Computed values

Calculations on tetragonal V-Au compound VAu4 (space group I4/mmm, #139) (-3% isotropic strain within the (001) plane) with HSE03 yield a cell volume per atom of 16.4 Å^3/atom.

With SCAN+rVV10, we obtain for cubic V-Pt-Al compound VPt2Al (space group Fm-3m, #225) a cell volume per atom of 14.4 Å^3/atom.

Calculations on SnBiTe3 (space group R-3) with rVV10 yield a cell volume per atom of 36.8 Å^3/atom.

With PET-OMat-S (machine-learned potential), we obtain for cubic Ti-Fe-In compound TiFe2In (space group Fm-3m, #225) a cell volume per atom of 14.2 Å^3/atom.

Calculations on MgHg2Te3 (space group Imm2) (at 6 GPa) with DFT-LDA yield a cell volume per atom of 29.8 Å^3/atom.

With BEEF-vdW, we obtain for monoclinic La3YSc2Se3S3 (space group Cm, #8) a cell volume per atom of 23.8 Å^3/atom.

With CAM-B3LYP, we obtain for orthorhombic Pb3TeO4I2 (space group Amm2, #38) a cell volume per atom of 23.4 Å^3/atom.

Calculations on Ca2SiSe4 (space group Ama2) with DFT-LDA yield a cell volume per atom of 24.4 Å^3/atom.

Calculations on tetragonal W-Ni-Zn compound WNi6Zn (space group P4/mmm, #123) (+1% isotropic strain within the (001) plane) with PET-OMat-S (machine-learned potential) yield a cell volume per atom of 11.7 Å^3/atom.

Calculations on rhombohedral ordered In0.5Ga0.25Al0.25As (space group R3m, #160) with PBEsol+D3 yield a cell volume per atom of 25.4 Å^3/atom.

Calculations on trigonal hafnium molybdenum oxide HfMo2O8 (space group P-3m1, #164) with rVV10 (remark: doubtful: it relaxed to a cell whose proportions differ from the given one's by over 8%) yield a cell volume per atom of 16.0 Å^3/atom.

With PET-OMat-S (machine-learned potential), we obtain for orthorhombic Mn-Zn-Ga-Pb compound Mn4Zn3GaPb4 (space group Amm2, #38) (remark: not the ground state) a cell volume per atom of 19.5 Å^3/atom.

Calculations on trigonal GeSi10C (space group P3m1, #156) (-1% isotropic strain within the (0001) plane) with HSE12s yield a cell volume per atom of 18.3 Å^3/atom.

With hybrid DFT (HSE06), we obtain for trigonal ordered In0.5Ga0.5Sb (space group P3m1, #156) a cell volume per atom of 32.0 Å^3/atom.

With hybrid DFT (HSE06), we obtain for cubic Ir-Rh-Zn-Ga compound IrRhZnGa (space group F-43m, #216) a cell volume per atom of 13.5 Å^3/atom.

Calculations on tetragonal lead iron niobium oxide Pb2FeNbO6 (space group P4/mmm, #123) with hybrid DFT (HSE06) yield a cell volume per atom of 12.8 Å^3/atom.

Calculations on hexagonal niobium selenide NbSe (space group P-6m2, #187) with DFT (PBEsol) yield a cell volume per atom of 17.3 Å^3/atom.

Calculations on trigonal cesium lithium rhodium bromide Cs2LiRhBr6 (space group P-3m1, #164) with DFT (r2SCAN) yield a cell volume per atom of 31.8 Å^3/atom.

With DFT (PBEsol), we obtain for orthorhombic Cu-Ni-Al compound CuNi3Al4 (space group Cmmm, #65) a cell volume per atom of 12.0 Å^3/atom.

Calculations on orthorhombic Pd-Pt-Ag compound PdPt5Ag2 (space group Immm, #71) (-0.8% axial strain in the [001] direction) with EAM (force field) yield a cell volume per atom of 15.0 Å^3/atom.

Calculations on monoclinic H4SnN2F2 (space group C2/m, #12) with rVV10 yield a cell volume per atom of 9.6 Å^3/atom. In the lab, it shows a volume of 9.46 Å³/atom (293 K, diffraction).

With AM05, we obtain for tetragonal Cs2TeF4Cl2 (space group I4/mmm, #139) a cell volume per atom of 31.9 Å^3/atom.

With HISS+SOC, we obtain for LiAgHgSiSe3Te (space group P1) a cell volume per atom of 25.9 Å^3/atom.

Calculations on tetragonal strontium calcium zinc nitride SrCaZnN2 (space group I4mm, #107) with optB86b-vdW yield a cell volume per atom of 17.5 Å^3/atom.

Calculations on Al2AsSb (space group P3m1) (at 1.5 GPa) with AM05 yield a cell volume per atom of 25.5 Å^3/atom.

Calculations on monoclinic SrMgAsO4F (space group C2/c, #15) with DFT (PBEsol) yield a cell volume per atom of 12.9 Å^3/atom.

With hybrid DFT (HSE06), we obtain for PbCdSn2Se4 (space group P2/m) (+1.5% uniaxial strain along [100]) a cell volume per atom of 26.8 Å^3/atom.

With DFT (r2SCAN), we obtain for tetragonal Au-Ag-Al compound Au2Ag2Al (space group I4/mmm, #139) a cell volume per atom of 16.8 Å^3/atom.

Calculations on trigonal strontium osmium oxide Sr2OsO6 (space group P-3, #147) with DFT (r2SCAN) yield a cell volume per atom of 12.6 Å^3/atom.

Calculations on rhombohedral Zr-V-Al compound Zr2VAl3 (space group R-3m, #166) (+2.4% axial strain in the [0001] direction) with HSE12s yield a cell volume per atom of 18.3 Å^3/atom.

With DFT (r2SCAN), we obtain for orthorhombic La-Tl-In compound La6TlIn3 (space group Pmm2, #25) a cell volume per atom of 32.5 Å^3/atom.

With DFT (PBEsol), we obtain for MgAg2SiS4 (space group I-42m) (at 2 GPa) a cell volume per atom of 20.5 Å^3/atom.